Within r²SCAN, U₃P₃S (C2) is found to have a density of 9.58 g/cm³, an energy above competing phases of 3 meV/atom, a cohesive energy of 5.61 eV/atom and a states at Fermi level of 0.51 per eV per atom.
Within GGA-PBE, SmScSi (P4/nmm) is found to have a volume of 23.7 Å³/atom. When SmScSi (I4/mmm) is measured, the volume is 23.48 Å³/atom (diffraction).
TlRu₂O₄(PO₄) (C2) was studied in r²SCAN, where its energy above competing phases equals 61 meV/atom.
Mn₃V₂S₈ (P-3m1) was studied in GGA-PBE, where its largest atomic moment equals 2.41 μB, its magnetisation equals 0.44 T and its size of the spin polarisation at Fermi level equals 48 %.